First-principles data

RuIr3Co4 [#12], spins 120° spiral
functional: SOGGA
calculated electronic band gap: 0.00 eV

AuAl [#11], +1% uniaxial strain along [001]
functional: HISS
calculated electronic band gap: 0.00 eV
measured: unstrained AuAl (monoclinic B31, P21/m): band gap = 0 eV (metallic, no gap)

ZrPtSSe3 [Pm]
functional: HSE06+D3
calculated electronic band gap: 0.93 eV

ordered Cd0.6Hg0.4S [#44], +1.5% biaxial strain in the (001) plane
functional: B1WC
calculated electronic band gap: 1.10 eV

Zr2SOH2Br2 [#6], +1.2% shear strain between [100] and [010]
functional: DD-r2SCANH
calculated electronic band gap: 3.64 eV

Nb2MnFeIr2Al2 [#115]
functional: GGA-PBEsol
calculated electronic band gap: 0.00 eV

Ca2NiLi3Ga4 [P-4m2]
functional: r2SCAN meta-GGA
calculated electronic band gap: 0.00 eV

AlAsSSe3 [#1], -0.8% uniaxial strain along [010]
functional: GW (G0W0@r2SCAN)
calculated electronic band gap: 2.44 eV

HfSn5N8 [R-3m]
functional: AK13
calculated electronic band gap: 1.25 eV

MoAl5 [#167]
functional: HSE06 hybrid DFT
calculated electronic band gap: 0.00 eV

disilver dimolybdate [#2], +1% biaxial strain in the (100) plane
functional: r2SCANh
calculated electronic band gap: 3.14 eV
measured: unstrained Ag2Mo2O7 (P-1): band gap = 2.63 eV (diffuse reflectance)

ScPtCo2 [P4/mmm], spins up-down-up-down
functional: HSE06 hybrid DFT
calculated electronic band gap: 0.00 eV

Zr4N2O5 [#108], +2% biaxial strain in the (110) plane, other dimensions held
functional: DD-r2SCANH
calculated electronic band gap: 3.93 eV

Sc5AgS8 [#216], +0.5% biaxial strain in the (111) plane
functional: LAK
calculated electronic band gap: 1.90 eV

NiRuAl3 [#63]
functional: HSE12s+SOC
calculated electronic band gap: 0.00 eV

MnFe2 [Cmcm]
functional: r2SCAN meta-GGA
calculated electronic band gap: 0.00 eV

CdSc2SiO6 [R3]
functional: HSE06 hybrid DFT
calculated electronic band gap: 5.24 eV

Ag2In2GaSn3 [C222], -1% biaxial strain in the (100) plane
functional: HSEsol
remark: doubtful: it relaxed to a cell whose proportions differ from the given one's by over 8%
calculated electronic band gap: 0.00 eV

Zn2Ge3 [#12], on the lattice of Mg2Ge3
functional: HSE12s
calculated electronic band gap: 0.00 eV

YGaCl6 [#225]
functional: GGA-PBEsol
calculated electronic band gap: 2.29 eV

Cs2Rb2KCuAs2 [#166]
functional: DFT-LDA
calculated electronic band gap: 0.25 eV

ZrNiCuIn [#216]
functional: WC
calculated electronic band gap: 0.00 eV

MgHfZnCd [Amm2]
functional: SG4
calculated electronic band gap: 0.00 eV

VIr3 [#139]
functional: r2SCAN+rVV10
calculated electronic band gap: 0.00 eV

MgV3O8 [C2/m]
functional: r2SCAN meta-GGA
remark: doubtful: the gap is so narrow that the bands may be crossed or inverted
calculated electronic band gap: 0.03 eV

Mg3LuAl2N3O3 [C2/m]
functional: HSE06 hybrid DFT
calculated electronic band gap: 3.87 eV

Nb5Se4 [#87], +2% biaxial strain in the (110) plane
functional: HSE06 hybrid DFT
calculated electronic band gap: 0.00 eV
measured: unstrained Nb5Se4 (I4/m): band gap = 0 eV (a metal, no gap)

C18H10Cl2N2O4 [#14], at 1.5 GPa
functional: SCAN+rVV10
calculated electronic band gap: 0.20 eV

LiBSe2 [#122]
functional: M08-HX
calculated electronic band gap: 4.57 eV

CdPb5S2Se4 [#1], on the lattice of CdHg5S2Se4
functional: HSE06 hybrid DFT
calculated electronic band gap: 0.80 eV

Tl2PdF3I [#38]
functional: HSEsol
calculated electronic band gap: 1.94 eV

Ta2NbSbO10 [Pm], +3% biaxial strain in the (010) plane
functional: rev-vdW-DF2
calculated electronic band gap: 1.54 eV